Within DFT (r2SCAN), LaLuO3 [P3m1] (remark: doubtful: it includes the strain energy of another functional's geometry) is found to have a ΔE$_{f}$ of -3.67 eV atom⁻¹.

Within DFT (PBEsol), FePt$_{2}$Pd [Pmmm] is found to have a ΔE$_{f}$ of -0.15 eV atom⁻¹.

Within DFT (PBE), Cs2CrCl4 [I4/mmm] (remark: doubtful: it includes the strain energy of another functional's geometry) is found to have a ΔE$_{f}$ of -1.59 eV atom⁻¹.

Mg$_{4}$Zn$_{3}$O$_{7}$ [R3m] was studied in MACE-MPA-0 (machine-learned potential), where its ΔE$_{f}$ equals -2.23 eV atom⁻¹.

InAlSe$_{3}$ [Cm] was studied in DFT (PBEsol), where its ΔE$_{f}$ equals -0.61 eV atom⁻¹.

La3ScO6 [Cm] was studied in MACE-MPA-0 (machine-learned potential), where its ΔE$_{f}$ equals -3.58 eV atom⁻¹.

Al$_{2}$CS [P3m1] was studied in PBEsol+D3, where its ΔE$_{f}$ equals -0.54 eV atom⁻¹.

AlB$_{4}$N$_{3}$As$_{2}$ [Cm] was studied in DFT (PBEsol), where its ΔE$_{f}$ equals -0.37 eV atom⁻¹.

Within DFT (r2SCAN), LaAgAu [P-6m2] (remark: doubtful: it includes the strain energy of another functional's geometry) is found to have a ΔE$_{f}$ of -0.63 eV atom⁻¹.

Within DFT (LDA), InY2AlN4 [P3m1] (P3m1 order with 10% unlike pairs) (remark: doubtful: it includes the strain energy of another functional's geometry) is found to have a ΔE$_{f}$ of -1.23 eV atom⁻¹.

Within PET-MAD-S 1.6 (machine-learned potential), ordered Mg$_{0.5}$Zn$_{0.5}$Se [P3m1] is found to have a ΔE$_{f}$ of -1.15 eV atom⁻¹.

Nb$_{3}$Ni$_{3}$SnGeSi$_{2}$ [Pm] was studied in DFT (PBEsol), where its ΔE$_{f}$ equals -0.39 eV atom⁻¹.

RuScAl2O6 [R3] was studied in revPBE (remark: doubtful: it includes the strain energy of another functional's geometry), where its ΔE$_{f}$ equals -2.28 eV atom⁻¹.

Within DFT (LDA), TiPd$_{4}$AlI$_{2}$ [Imm2] (remark: doubtful: it includes the strain energy of another functional's geometry) is found to have a ΔE$_{f}$ of -0.63 eV atom⁻¹.

Within r2SCAN+D3(BJ), In$_{2}$NP [P-6m2] is found to have a ΔE$_{f}$ of 0.62 eV atom⁻¹.

Within MACE-MPA-0 (machine-learned potential), Zn$_{4}$ZrP$_{2}$Bi$_{2}$ [P4/mmm] is found to have a ΔE$_{f}$ of -0.10 eV atom⁻¹.

Within DFT (PBE), WReS$_{2}$Se$_{2}$ [P3m1] (remark: doubtful: it includes the strain energy of another functional's geometry) is found to have a ΔE$_{f}$ of -0.44 eV atom⁻¹.

ordered AlAs$_{0.25}$P$_{0.25}$Sb$_{0.5}$ [Fmm2] was studied in PET-OMat-S (machine-learned potential), where its ΔE$_{f}$ equals -0.32 eV atom⁻¹.

Within SevenNet-l3i5 (machine-learned potential), Ge$_{2}$ZrSnO$_{6}$ [P4/mmm] is found to have a ΔE$_{f}$ of -1.45 eV atom⁻¹.

Within PET-OMat-S (machine-learned potential), Heusler Ni$_{2}$MnSn [Fm-3m] is found to have a ΔE$_{f}$ of -0.20 eV atom⁻¹. Experimentally, Ni2MnSn (Fm-3m) has a formation enthalpy of -119 kJ/mol (give or take 0.03, by high-temperature direct reaction calorimetry).

SiGe11 [P3m1] was studied in DFT (PBE), where its ΔE$_{f}$ equals 0.03 eV atom⁻¹.

ordered Ni$_{2}$In$_{1.5}$Al$_{1.5}$ [P2/m] was studied in DFT (PBEsol) (remark: doubtful: it includes the strain energy of another functional's geometry), where its ΔE$_{f}$ equals -0.38 eV atom⁻¹.

Within SevenNet-0 (machine-learned potential), ordered Sc$_{0.6}$In$_{0.2}$Ga$_{0.2}$N [R3m] is found to have a ΔE$_{f}$ of -1.11 eV atom⁻¹.

Within DFT (PBE), In$_{6}$PAs$_{4}$Sb [R3] is found to have a ΔE$_{f}$ of -0.20 eV atom⁻¹.

Within PBE+U, Rb$_{2}$K$_{4}$Co$_{2}$O$_{5}$ [P4$_{2}$/mnm] is found to have a ΔE$_{f}$ of -1.43 eV atom⁻¹.

HfSnGeSiO$_{8}$ [P-1] was studied in DFT (PBE) (remark: doubtful: it includes the strain energy of another functional's geometry), where its ΔE$_{f}$ equals -2.16 eV atom⁻¹.

Fe2CoNi [P2/m] was studied in DFT (r2SCAN) (remark: doubtful: it includes the strain energy of another functional's geometry), where its ΔE$_{f}$ equals -0.06 eV atom⁻¹.

Within DFT (PBE), ordered PbHf$_{0.5}$Ti$_{0.5}$O$_{3}$ [Pmm2] (remark: doubtful: it includes the strain energy of another functional's geometry) is found to have a ΔE$_{f}$ of -2.37 eV atom⁻¹.

Within revPBE+D3, hexagonal CdTe is found to have a ΔE$_{f}$ of -0.40 eV atom⁻¹. Experimentally, CdTe (ZnS type, F-43m) has a formation enthalpy of -24.33 kcal/mol (298 K).

InBiOTe [P4/nmm] was studied in PBE+D4, where its ΔE$_{f}$ equals -0.55 eV atom⁻¹.

Within PBEsol+D3(BJ), CdInGaSe$_{4}$ [P222] is found to have a ΔE$_{f}$ of -0.51 eV atom⁻¹.

Within PBE+U, KGd$_{2}$CuSe$_{4}$ [Cmcm] is found to have a ΔE$_{f}$ of -1.74 eV atom⁻¹.